Computed values

trigonal Hf3Se9TeTi2 (P3m1, No. 156), -1.5% [11-20] uniaxial strain by OFR2 (remark: doubtful: the average over energy may be far from the value at the Fermi level itself, and can even change the other way) → electronic density of states near the Fermi level (within about 0.4 eV) 0.230 states/eV per atom
tetragonal gold copper lead telluride Au2CuPbTe4 (I-42m, No. 121) by r²SCAN+SOC → calculated bandgap 0.00 eV
rhombohedral cadmium tin selenide CdSnSe (R3m, No. 160) by SevenNet-0 (machine-learned potential) (remark: doubtful: it relaxed to a cell whose proportions differ from the given one's by over 8%) → E_form -0.14 eV per atom
BaPdAs (P-6m2) by DFT (PBEsol) (remark: doubtful: the average over energy may be far from the value at the Fermi level itself, and can even change the other way) → electronic density of states near the Fermi level (within about 0.2 eV) 0.658 states/eV per atom
triclinic C6H2Ga2Cl2O4 (P-1, No. 2), -0.8% [100] uniaxial strain by rVV10 → atomic volume 13.0 Å^3/atom
anosovite-type N5Ta3, sheared by +4.5% between the [001] and [010] axes by DFT (PBEsol) → average electron effective mass 0.41 mₑ
orthorhombic lanthanum osmium iridium silicide La2OsIrSi4 (Amm2, No. 38) by SevenNet-0 (machine-learned potential) → lowest Γ-point phonon frequency excluding acoustic modes (imaginary reported as negative) 57.68 cm^-1
trigonal zinc lead tin sulfide Zn2Pb3SnS6 (P3m1, No. 156), lattice fixed to that of Cd2Pb3SnS6 by HSE06 hybrid DFT → calculated bandgap 0.78 eV
tetragonal plutonium silicide Pu3Si2 (P4/mbm, No. 127) by rev-vdW-DF2+U → net magnetization 3.21 Bohr magnetons per atom
tetragonal Ba4CdSn8TlZn6 (I-42m, No. 121) by r²SCAN+SOC → electronic density of states near the Fermi level (within about 0.4 eV) 0.267 states/eV per atom
tetragonal calcium iron carbide CaFeC (P4/nmm, No. 129) by PBEsol+DMFT → largest long-lived d-shell local moment in the paramagnetic state 0.141 μB, highest instantaneous on-site magnetic moment of the d electrons 1.688 μB, QP mass enhancement 1.194
trigonal Pt2SSe5V (P3m1, No. 156), lattice fixed to that of TaPt2SSe5 by rVV10+SOC → electronic density of states near the Fermi level (within about 0.2 eV) 0.381 states/eV per atom, maximum local spin moment 1.411 μB, max. abs. orbital moment on a single atom 0.046 μB
LaGa2 (Fd-3m) by DFT (PBEsol) → E_form -0.63 eV per atom [measured: LaGa2 (P6/mmm): formation enthalpy -207.6 kJ/mol (298 K, direct synthesis calorimetry)]
rhombohedral Ag-Pd-Sn compound Ag5PdSn2 (R3m, No. 160) by DFT (PBEsol) → calculated bandgap 0.00 eV
monoclinic FeNbO4 (P2/c) by mBJ → maximum local spin moment 4.160 μB
triclinic C54H58Si2 (P-1, No. 2) by r²SCAN+D3(BJ) → calculated bandgap 0.81 eV
cubic Mo-Ag compound Mo3Ag (Pm-3n, No. 223) by PET-OMAD-S (machine-learned potential) → lowest Γ-point phonon frequency excluding acoustic modes (imaginary reported as negative) 91.86 cm^-1
tetragonal Pd-Ag-Bi compound Pd9AgBi2 (P4/mmm, No. 123) by HSE06 hybrid DFT → electronic density of states near the Fermi level (within about 0.4 eV) 0.374 states/eV per atom
cubic Mn-Cr-Pt compound MnCr3Pt12 (Im-3m, No. 229) by MACE-MPA-0 (machine-learned potential) → bulk modulus 246 GPa
Pb2OPo (P4/nmm) by HSE06 hybrid DFT → calculated bandgap 0.91 eV
rhombohedral Ni-Cu-Al compound NiCu4Al2 (R-3m, No. 166), ε = +2.4% along [11-20], all other strain components zero by HSE06 hybrid DFT → calculated bandgap 0.00 eV
monoclinic tin chromium telluride Sn2CrTe6 (C2/m, No. 12) by vdW-DF → calculated bandgap 0.00 eV
trigonal cesium potassium tin fluoride CsKSnF6 (P312, No. 149) by PBEsol+D3(BJ) (remark: doubtful: it relaxed to a cell whose proportions differ from the given one's by over 8%) → E_form -2.94 eV per atom
cubic Pd-Al compound Pd3Al7 (Im-3m, No. 229) by TM (remark: doubtful) → electronic density of states near the Fermi level (within about 0.4 eV) 0.257 states/eV per atom